Computed values

BiSbS3, neutral Sb-on-S antisite defect (next to 1 Bi and 2 Sb) in a sheet, 20-atom host supercell by r²SCAN (remark: doubtful) => work function 6.02 eV
Sn, (100) film, about 12 Å thick, with In for the outermost Sn by PBEsol => work function 4.05 eV
tetragonal SrAl4 [I4/mmm, no. 139], (100) surface plane, 13.2 Å thick film by LDA => work function 3.79 eV; vs measured: SrAl4 (body-centred tetragonal, I4/mmm): work function = 3.05 eV (film, (001) face, UPS secondary electron cutoff)
rhombohedral HfZrCN [R3m, no. 160], (11-20) surface plane, 8.2 Å thick film by r²SCAN => work function 3.04 eV
orthorhombic CaSn [Cmcm, no. 63], (010) surface plane, 22.9 Å thick film by PBEsol => work function 2.58 eV
MgNi2Ga [Fm-3m], (110) surface, 8.3 Å film by r2SCAN+rVV10 => work function 4.38 eV
Ta2NbP3, (10-10) slab, thickness ≈ 10 Å, indexed as {11-20} in the underlying hexagonal cell by PBEsol => work function 4.24 eV
orthorhombic Fe2PtNi [Pmmm, no. 47], (110) surface plane, 8.5 Å thick film by LDA => work function 5.39 eV
MoFe2B4 [Immm], (001) surface, 12.5 Å film by PBEsol => work function 4.70 eV
Sn3S4Se2, P substituting for S (site 2 of 4) in a sheet, 1 in 12 by PBE (remark: doubtful) => work function 6.09 eV
orthorhombic RuB2, (100) surface plane, 8.6 Å thick film by BLYP => work function 4.71 eV
ordered Mg0.75Cd0.25, (10-11) slab, approximately 7 Å thick, with Ag on the outermost Cd sites by PBEsol => work function 3.78 eV
monoclinic PtCu [C2/m, no. 12], (100) surface plane, 10.6 Å thick film by PBEsol => work function 4.87 eV
NbWS4, Ta atom occupying a Nb lattice site in a sheet, 1 out of 6 by r2SCAN+SOC => work function 6.07 eV
orthorhombic Li2Mg [Cmcm, no. 63], (100) surface plane, 12.2 Å thick film by PBEsol => work function 3.43 eV
tetragonal NiAg3 [P4/mmm, no. 123], (110) surface plane, 8.0 Å thick film by PBE => work function 4.46 eV